Computed values

In5N2Sb3 in #8 was studied in GGA-PBEsol, where its mean atomic volume equals 25.2 Å^3/atom. Al4N2AsSb in #115 was studied in MS-B86bl, where its mean atomic volume equals 16.8 Å^3/atom. Within GGA-PBEsol, B20 FeSi is found to have a mean atomic volume of 10.7 Å^3/atom. Within GGA-PBEsol, GaAl4N2As3 in R3m is found to have a mean atomic volume of 17.6 Å^3/atom. Sn2GeSiO8 in #82 was studied in r²SCAN, where its mean atomic volume equals 10.1 Å^3/atom. Sc2CoAl4Ge2 in #139 was studied in PET-OMat-S (machine-learned potential), where its mean atomic volume equals 17.1 Å^3/atom. Pb2TiO4 in #139 was studied in r²SCAN, where its mean atomic volume equals 14.1 Å^3/atom. Sr3Ga3Si2SbO14 in #150 was studied in r²SCAN, where its mean atomic volume equals 13.2 Å^3/atom. Within GGA-PBEsol, Bi2Si2O7 in #12 (biaxially strained by +1% in the (001) plane) is found to have a mean atomic volume of 14.0 Å^3/atom. Within HSE, InGa2BP4 in #1 is found to have a mean atomic volume of 19.3 Å^3/atom. Within BEEF-vdW, PbHgS2 in #123 is found to have a mean atomic volume of 26.5 Å^3/atom. cubic LaTiO3 in #221 (at 4 GPa) was studied in PET-MAD-S 1.6 (machine-learned potential), where its mean atomic volume equals 11.9 Å^3/atom. In experiments on LaTiO3 (Pm-3m) at ambient pressure, the volume is 12.05 Å³/atom (diffraction). Cu4Al in #198 (biaxially strained by +1% in the (110) plane) was studied in GGA-PBEsol, where its mean atomic volume equals 12.3 Å^3/atom. Au2GaSn2 in #36 (uniaxially strained by -1.2% along [010]) was studied in MACE-MPA-0 (machine-learned potential), where its mean atomic volume equals 25.1 Å^3/atom. TaHfW4 in C2/m was studied in PET-MAD-S 1.6 (machine-learned potential), where its mean atomic volume equals 17.0 Å^3/atom. BaFeRhO6 in P312 (at 3 GPa) was studied in GGA-PBEsol (remark: doubtful), where its mean atomic volume equals 13.3 Å^3/atom. SrIn3 in Pm-3m was studied in PET-MAD-S 1.6 (machine-learned potential), where its mean atomic volume equals 27.9 Å^3/atom. palmierite-type Ba3V2O8 (uniaxially strained by -0.5% along [1-100]) was studied in PET-MAD-S 1.6 (machine-learned potential), where its mean atomic volume equals 15.8 Å^3/atom. As measured, unstrained Ba3V2O8 (R-3m) has a volume of 15.79 Å³/atom (diffraction). Within r²SCAN+SOC, Nb4TaC5 in I4/m is found to have a mean atomic volume of 11.2 Å^3/atom. CuZr in #221 (uniaxially strained by +4.5% along [111]) was studied in WC, where its mean atomic volume equals 17.0 Å^3/atom. Fe3Ir2Ni5 in P3m1 (-1.5% uniaxial strain along [0001]) was studied in PET-OMat-S (machine-learned potential), where its mean atomic volume equals 12.0 Å^3/atom. Within HSE, Lu2ScAlO6 in #12 is found to have a mean atomic volume of 11.1 Å^3/atom. Within LAK, CsRbHgTe in F-43m is found to have a mean atomic volume of 44.6 Å^3/atom. Ti3TaC3 in Cmcm was studied in GFN1-xTB (tight binding), where its mean atomic volume equals 10.4 Å^3/atom.